Simulation summary

Task: estimate the GGA-PBEsol result for C3Si (space group #156) (strained +3.6% in shear between [0001] and [1-100]) (remark: without LO-TO splitting).
Answer: highest-frequency Γ mode without LO–TO splitting 1104 cm-1

Task: estimate the GGA-PBEsol result for WC-type tantalum nitride (remark: without LO-TO splitting).
Answer: highest-frequency Γ mode without LO–TO splitting 554 cm-1

Task: estimate the GGA-PBE result for ordered In0.75Al0.25Sb0.75As0.25 (space group #160) (remark: without LO-TO splitting).
Answer: highest-frequency Γ mode without LO–TO splitting 287 cm-1

Q: What does GGA-PBEsol give for bismuth chromite (space group #155) (remark: without LO-TO splitting)?
A: The highest-frequency Γ mode without LO–TO splitting is 597 cm-1.

Task: estimate the GGA-PBEsol result for a two-dimensional (2D) nanosheet of PbHgSe2 (biaxial strain ε∥ = +1.5%) (remark: without LO-TO splitting).
Answer: highest-frequency Γ mode without LO–TO splitting 159 cm-1

Task: estimate the SevenNet-0 (machine-learned potential) result for damiaoite (PtIn2) (at 2 GPa) (remark: without LO-TO splitting).
Answer: highest-frequency Γ mode without LO–TO splitting 116 cm-1

Q: What does GGA-PBE give for A7 antimony (remark: without LO-TO splitting)?
A: The highest-frequency Γ mode without LO–TO splitting is 146 cm-1.
In experiments on Sb (R-3m), the highest zone-centre phonon is 150 cm⁻¹ (at room temperature, by Raman spectroscopy, on crystalline antimony of 99.999% purity).

Q: What does PET-OMat-S (machine-learned potential) give for ZrSe (space group #194) (remark: without LO-TO splitting)?
A: The highest-frequency Γ mode without LO–TO splitting is 209 cm-1.